non-crystalline InGaZnO4 formed by cooling at 270 kelvin per picosecond, O atom (bonded to 1 In, 1 Ga and 1 Zn at 1.82 to 2.21 Å), undefected host, quenched structure no. 6 / HSE06 on r²SCAN geometries (remark: such values missed their lab check; a learned potential made the glass) / ¹⁷O quadrupolar coupling constant C_Q 5.71 MHz
gas-phase dissociation InH3(SMe2)⁻ (in loosely held pieces) → InH2(SMe2) + H⁻ / ωB97M-V//ωB97X-D3(BJ) (remark: not checked against measurements) / fragmentation energy at 0 K 2.66 eV
NiAl (Pm-3m), Ag migration by the vacancy mechanism, on Al's site, paired with a vacancy of Al / r²SCAN / Q_Bader(Ag), lowest-energy state -0.52 e / Ag magnetic moment in the lowest-energy configuration 0.0 μ_B / defect-induced volume change upon relaxation, lowest-energy state -3.1 Å3 / shortest Ag-Ni distance in the lowest-energy state 2.59 Å / shortest Ag-Al distance in the lowest-energy state 2.72 Å
N,N'-diisopropyl-N'',N''-dimethylguanidine adsorbed on α-cristobalite SiO2(101) with 4.9 single silanols per nm², intact molecule, surface coverage 0.61 nm^-2 / r²SCAN+rVV10 (remark: at best metastable, as a reacted form is lower in r2SCAN+rVV10) / shortest H···N hydrogen-bond distance (surface O-H donor) 1.47 Å / largest change in C-N bond length on adsorption -0.022 Å
amorphous In-Ga oxide (In:Ga = 1:1), In atom (bonded to 6 O; 2.74 Å from the defect) at interstitial H (charge +1; as a hydroxyl; nearest metals Ga at 2.5 Å, Ga at 2.7 Å, In at 2.7 Å, In at 2.7 Å and Ga at 2.8 Å) / LAK on r²SCAN geometries (remark: such values missed their lab check, which had only other elements; a learned potential made the glass) / QCC C_Q for In-115 -137 MHz
WF6 adsorbed on bare C54-TiSi2(001), coverage 0.64 per nm², intact / r²SCAN+rVV10 (remark: the thin slab distorts; the surface is metastable, as it has a lower form; at best metastable, as a reacted form is lower in r2SCAN+rVV10) / surface preparation energy (distortion to the adsorption geometry) 0.70 eV / adsorbate deformation energy 6.11 eV / interaction energy between the distorted adsorbate and distorted surface -9.96 eV / nonlocal dispersion component of E_ads -0.46 eV
clean Mo(110), reaction MoO2Cl2 → MoO2Cl* + Cl* at a full inhibitor layer of acetylacetone (enol) (bound by Hacac → C5H7O2* + ½ H2; 3.3 per nm²), less one molecule per cell,, 1.54 nm² supercell / r²SCAN+rVV10 (remark: not checked against measurements; from a constrained structure, not a true saddle; its electronic state is in doubt) / transition-state energy relative to the separated reactants -2.73 eV / activation barrier relative to the adsorbed state 0.57 eV
gas-phase dissociative electron attachment e⁻ + SiF3(OiPr) → SiF3⁻ + OiPr / ωB97M-V//ωB97X-D3(BJ) (remark: not checked against measurements) / 0 K thermochemical threshold energy 2.95 eV
Al7BN8 (Cm), substitutional Mg impurity at the Al site (Mg(Al)), ordered alloy, Wyckoff position 4b coordinated by 4 N atoms at 1.90 Å on average, using elemental reservoirs / HSE06 (remark: a lower state may be missing; not checked against measurements) / defect formation energy with EF halfway between the VBM and CBM 1.85 eV / q minimizing the formation energy E_f(q) at EF = Eg/2 above the VBM -1 e / E_f(q = -1, EF = E_VBM) 4.37 eV
HfRuP (P-62m) / PBEsol (remark: the lattice has imaginary phonons at 295 K in one or more functionals) / lattice constant a 6.369 Å / unit cell dimension c 3.7532 Å; vs expt.: a = 6.414, c = 3.753 Å (powder X-ray diffraction)
gas-phase ion-pair formation e⁻ + CuCl(py) → Cu(py)⁺ + Cl⁻ + e⁻, py: pyridine / r²SCAN-D4//ωB97X-D3(BJ) (remark: not checked against measurements) / 0 K thermochemical threshold energy 7.23 eV
Nb(N(CH3)2)5 adsorbed on Si-terminated NbSi2(10-12) / RPBE//rev-vdW-DF2 (remark: the same calculation in rev-vdW-DF2 missed its lab check) / binding energy to the surface (negative if bound) 0.63 eV / formation energy ΔEf with respect to solid niobium and gaseous CH4, NH3 and H2 12.50 eV
wurtzite ZnO alloyed with Mg at 4.17% of the cation sites, zero pressure, single Zn46Mg2O48 SQS realization, uniform (no nucleation or domain walls) switching through the layered hexagonal structure / LDA (remark: the same calculation in r2SCAN+rVV10 missed its lab check; real films switch at far lower fields) / ideal coercive field from the steepest point of the switching energy profile, forward 19.5 MV/cm / Ec,int from the path's maximum slope, backward direction 19.4 MV/cm
dimerized Si(100)-(2×1) with one terminal Si-H bond per dimer atom, etch step (*Si)2(*SiH)CH + F2(g) → (*Si)2CHF + *SiHF (F2 breaking the C-Si dimer bond; C in place of the reacting Si atom), 1.18 nm² surface cell / r²SCAN+rVV10 (remark: not checked against measurements) / energy of reaction from isolated reactants to product at the most favorable site sampled -6.45 eV
potassium interstitial in amorphous GeO2, total charge +1, EF halfway between the band edges, sample mean over cells with the metal at each cell's lowest-energy site / r²SCAN+rVV10 on r²SCAN geometries (remark: not checked against measurements; a learned potential made the glass) / solution energy referenced to bulk K -4.11 eV / solution energy relative to an isolated K atom -5.03 eV
m-ZrO2, substitutional Ti impurity at the Zr site (Ti(Zr)), charge +1, spin 1/2, about C1 symmetry, nucleus: O with 1 Ti at 1.86 Å and 2 Zr at 2.19 to 2.24 Å, 2.61 Å from the atom with the most spin / DD-PBE0 on HSE06 geometries (remark: a lower, rearranged state exists) / a_iso(¹⁷O) -13.0 MHz / anisotropic ¹⁷O hyperfine coupling constant b (A∥ = a + 2b) -14.4 MHz / ¹⁷O NQCC -1.92 MHz / net spin within the atom's Voronoi cell 0.087 electrons